Calculated properties

compound; space group; case; method; computed Eg^dir [eV]; experimental value
Al3BN4; P3m1; at 6 GPa; GW (G0W0@PBE); 6.475; -
rhombohedral Ga2CS; R3m, #160; ε_[0001] = +2%, uniaxial; HSE06@PBE; 2.014; -
monoclinic SnO2 (stannic oxide); Cc, #9; -; HSE06@PBE; 3.756; SnO2 (P42/mnm): band gap = 3.6 eV (bulk)
2H-gallium antimonide; -; under 2 GPa; WC; 0.157; GaSb (P63mc): band gap = 0.84 eV (nanostructure, monochromated valence EELS onset)
rhombohedral ScIn3O6; R3, #146; -; WC; 1.981; -
anatase titania; I4_1/amd, #141; +2.4% biaxial strain parallel to (001), zero out-of-plane strain; PBE; 2.252; unstrained TiO2 (anatase, I41/amd): smallest direct gap = 3.98 eV (experiment quoted from earlier work)
monoclinic Cd2ZnTe3; Cm, #8; +1% [001] uniaxial strain, lateral dimensions fixed; BLYP+D3; 0.541; -
Ba2ZnMoO6; Fm-3m; -; GW (G0W0@PBEsol); 3.716; -
tetragonal ordered In0.5Ga0.5P; P-4m2, #115; using the InGaAs2 cell parameters; B3LYP; 1.002; unstrained In0.5Ga0.5P (alloy, F-43m): band gap = 1.9 eV (298 K, direct, random alloy (disordered Ga/In))
tetragonal ScPb2SbO6; P4/mmm, #123; -3% [110] uniaxial strain, lateral dimensions fixed; PBEsol; 2.046; -
tetragonal La2ScAlO6; I4/m, #87; -; HSE06; 4.950; -
monoclinic Pb3As2O8; C2, #5; -; HSE06; 4.729; -
YAlO3; R-3c; +1% biaxial strain in the (0001) plane; GW (G0W0@PBEsol); 7.122; -
monoclinic MgCd3Zn4O8; Pm, #6; ε_[001] = +0.75%, uniaxial; PBEsol; 0.276; -
tetragonal Na6O2BrI; P4/mmm, #123; -; HSE06; 3.220; -
tetragonal LuGaO3; I4/mcm, #140; using the LuAlO3 cell parameters; rSCAN; 4.302; -